ZrMnCu4 [F-43m, No. 216] / r²SCAN / atomic volume 13.8 A^3/atom
ScGa2AlN4 [Pm, No. 6] / GGA-PBEsol / atomic volume 11.8 A^3/atom
Mn3Co2IrSi6 [C2/m, No. 12] / GGA-PBEsol / atomic volume 10.9 A^3/atom
Ti2Ni [I4/mmm, No. 139] / MACE-MPA-0 (machine-learned potential) / atomic volume 14.8 A^3/atom [measured: Ti2Ni (Fd-3m): volume 15.11 Å³/atom (diffraction)]
HfAsP [P4/nmm, No. 129] / GGA-PBEsol / atomic volume 16.9 A^3/atom
MgCu3O4 [Cmmm] / GGA-PBEsol (remark: doubtful) / atomic volume 9.5 A^3/atom
MnReAl [I4mm, No. 107] / SOGGA / atomic volume 12.6 A^3/atom
NbMoW4CN5 [Pm, No. 6] / r²SCAN / atomic volume 10.3 A^3/atom